{"compound": "BiAgLi₂I₆", "space_group": "R3, rhombohedral", "method": "PBEsol+D3(BJ)", "calculated min. direct gap [eV]": 2.455}
{"compound": "MgMnPt2", "space_group": "Pmmm", "system": "+2.25% uniaxial strain along [110]", "method": "HSE06 hybrid DFT", "V/N [Å³/atom]": 15.5}
{"compound": "LiCu2SbS4", "space_group": "I-42m", "method": "SevenNet-l3i5 (machine-learned potential)", "θD from elastic constants [K]": 252.6}
{"compound": "Y₃Te₂Se", "space_group": "P-3m1, trigonal", "method": "GGA-PBEsol", "N(E) within ~0.2 eV of EF [states/eV per atom]": 0.621}
{"compound": "Au₃WMg₂", "space_group": "P4/mmm, tetragonal", "method": "r2SCAN meta-GGA", "ρ × λ parallel to the c axis [10⁻¹⁶ Ω m²]": 16.48}
{"compound": "Ga₅C₃N", "space_group": "P6₃mc, hexagonal", "method": "GW (G0W0@HSE06)", "calculated VBM–CBM gap [eV]": 1.48}
{"compound": "Ti₂HfO₆", "space_group": "P-31m, trigonal", "method": "GGA-PBEsol", "calculated VBM–CBM gap [eV]": 2.68}
{"compound": "β-carborundum", "system": "sheared by +2.25% between the [110] and [001] axes", "method": "PBEsol+D3(BJ)", "calculated VBM–CBM gap [eV]": 1.29, "lab value": "unstrained SiC (cubic 3C zincblende, F-43m): band gap = 2.4 eV"}
{"compound": "ZnCoHf₄", "space_group": "P4/mmm, tetragonal", "method": "GGA-PBEsol", "V/N [Å³/atom]": 18.0}
{"compound": "ordered PtSi₀.₇₅Ge₀.₂₅", "space_group": "Pm, monoclinic", "system": "uniaxial strain ε = -1% along [001]", "method": "r2SCAN meta-GGA", "V/N [Å³/atom]": 15.4}
{"compound": "RhIr₂Ru₃Mo₂", "space_group": "Amm2, orthorhombic", "method": "DFT-LDA", "N(E) within ~0.2 eV of EF [states/eV per atom]": 0.559}
{"compound": "AlGaZn₂Y", "space_group": "Imm2, orthorhombic", "method": "GGA-PBEsol", "N(E) within ~0.2 eV of EF [states/eV per atom]": 0.194, "shear modulus (VRH average) [GPa]": 57.93, "Hill-averaged Young's modulus [GPa]": 142.9, "unscreened plasma energy averaged over polarisation directions [eV]": 4.348, "orientationally averaged ρλ figure of merit [10⁻¹⁶ Ω m²]": 22.65, "νH": 0.233}